Calculated properties

r2SCAN meta-GGA run on Ti3Co2Ni [C2/c], uniaxial strain ε = -2.25% along [001] finished: mean atomic volume = 13.1 Å³/atom
r2SCAN meta-GGA run on PbSi9C2 [P3m1] (remark: doubtful: it includes the strain energy of another functional's geometry) finished: formation energy per atom = 0.72 eV per atom
r2SCAN meta-GGA run on Hf3NbC2N2 [R-3m] finished: mean atomic volume = 11.7 Å³/atom
PET-OMat-S (machine-learned potential) run on Fe4Pt5Ni [P4/mmm], at p = 6 GPa finished: mean atomic volume = 12.8 Å³/atom
r²SCAN+rVV10 run on C12H28NiP2Se4 [P21/c], at 3 GPa finished: a-axis length = 8.810 angstrom, b lattice parameter = 9.983 angstrom, c = 12.19 angstrom, theoretical density = 2.410 g/cc, ⟨d_NN⟩ = 1.239 angstrom, minimum first-shell distance around P = 1.806 angstrom [measured: C12H28NiP2Se4 (P21/c): a = 9.287 Å (single crystal, 100 K, single-crystal X-ray diffraction, on the paper's own axes)]
PET-OMAD-S (machine-learned potential) run on TiPtGe [P4/nmm] finished: isotropic shear modulus μ (Hill approximation) = 39.18 GPa, E_Hill = 107.3 GPa, C11 = 185.7 GPa, C12 = 132.0 GPa, C13 = 106.7 GPa, C33 = 178.3 GPa
DFT-LDA run on Nb5Cu3 [P4/mmm], in the Zr5Cu3 lattice finished: density of states within about 0.2 eV of the Fermi energy = 1.426 states/eV per atom
DFT-LDA run on MgInAlTe4 [I-4] finished: mean atomic volume = 32.1 Å³/atom